r2SCAN predicts that AlCu2GaS4 in I-4, tetragonal (remark: without LO-TO splitting) has a highest phonon wavenumber at q = 0 (without LO–TO splitting) of 437 1/cm. r2SCAN+rVV10 gives Gd2S2Te in P-3m1, trigonal (remark: without LO-TO splitting) a highest phonon wavenumber at q = 0 (without LO–TO splitting) of 279 1/cm. r2SCAN predicts that Ga5H15Rb8 in Fd-3, cubic (remark: without LO-TO splitting) has a highest phonon wavenumber at q = 0 (without LO–TO splitting) of 1671 1/cm. r2SCAN predicts that Ba2CaCu2HgO6 in P4/mmm (remark: without LO-TO splitting) has a highest phonon wavenumber at q = 0 (without LO–TO splitting) of 637 1/cm. r2SCAN gives Ag2RhF8 in C2/m (remark: has imaginary modes; without LO-TO splitting) a highest phonon wavenumber at q = 0 (without LO–TO splitting) of 586 1/cm. r2SCAN predicts that Zr2Pd2InSb in I-42d (remark: without LO-TO splitting) has a highest phonon wavenumber at q = 0 (without LO–TO splitting) of 207 1/cm. r2SCAN gives pyrite-type PdN2 in Pa-3 (remark: without LO-TO splitting) a highest phonon wavenumber at q = 0 (without LO–TO splitting) of 1418 1/cm. r2SCAN+rVV10 gives GeSi2Se6 in C2/c (remark: without LO-TO splitting) a highest phonon wavenumber at q = 0 (without LO–TO splitting) of 464 1/cm. r2SCAN+rVV10 predicts that Ba2OSe in P4/nmm, tetragonal (remark: without LO-TO splitting) has a highest phonon wavenumber at q = 0 (without LO–TO splitting) of 409 1/cm. r2SCAN gives CaMgSe2 in R-3m (remark: without LO-TO splitting) a highest phonon wavenumber at q = 0 (without LO–TO splitting) of 289 1/cm. r2SCAN+U gives 4H-BaMnO3 (remark: without LO-TO splitting) a highest phonon wavenumber at q = 0 (without LO–TO splitting) of 718 1/cm. Measurements on BaMnO3 (P63mc) find a highest zone-centre phonon of 663 cm⁻¹ (polycrystal, 300 K, infrared reflectivity). r2SCAN gives SrNiIn4 in Cmcm (remark: without LO-TO splitting) a highest phonon wavenumber at q = 0 (without LO–TO splitting) of 204 1/cm. r2SCAN+U gives AgF6NiZn in C2/c, monoclinic (remark: without LO-TO splitting) a highest phonon wavenumber at q = 0 (without LO–TO splitting) of 476 1/cm. r2SCAN gives K2BaMo2O8 in R-3m (remark: has imaginary modes; without LO-TO splitting) a highest phonon wavenumber at q = 0 (without LO–TO splitting) of 919 1/cm. r2SCAN+rVV10 gives BaS2Zn in Pnma, orthorhombic (remark: without LO-TO splitting) a highest phonon wavenumber at q = 0 (without LO–TO splitting) of 371 1/cm. r2SCAN predicts that Ca2O4Ti in Fddd, orthorhombic (remark: without LO-TO splitting) has a highest phonon wavenumber at q = 0 (without LO–TO splitting) of 778 1/cm. r2SCAN gives beta-Sr2SiO4 in P21/c (remark: without LO-TO splitting) a highest phonon wavenumber at q = 0 (without LO–TO splitting) of 969 1/cm. r2SCAN+rVV10 gives Ag2SiTe4Zn in I-4, tetragonal (remark: without LO-TO splitting) a highest phonon wavenumber at q = 0 (without LO–TO splitting) of 338 1/cm. r2SCAN+rVV10 gives Fe2Rb4S5 in P-1, triclinic (remark: without LO-TO splitting) a highest phonon wavenumber at q = 0 (without LO–TO splitting) of 385 1/cm. r2SCAN+U gives La5Mo2O12 in P1 (remark: without LO-TO splitting) a highest phonon wavenumber at q = 0 (without LO–TO splitting) of 725 1/cm. r2SCAN+U predicts that Mg2CoV2O8 in Cmce (remark: without LO-TO splitting) has a highest phonon wavenumber at q = 0 (without LO–TO splitting) of 904 1/cm. r2SCAN+U gives O5SiV2 in Fddd, orthorhombic (remark: without LO-TO splitting) a highest phonon wavenumber at q = 0 (without LO–TO splitting) of 991 1/cm. r2SCAN gives chalcopyrite CuInS2 in I-42d (remark: without LO-TO splitting) a highest phonon wavenumber at q = 0 (without LO–TO splitting) of 320 1/cm. In experiments on it, the highest zone-centre phonon is 328 cm⁻¹ (infrared spectroscopy). r2SCAN+U gives SrCuNiF6 in C2 (remark: has imaginary modes; without LO-TO splitting) a highest phonon wavenumber at q = 0 (without LO–TO splitting) of 467 1/cm.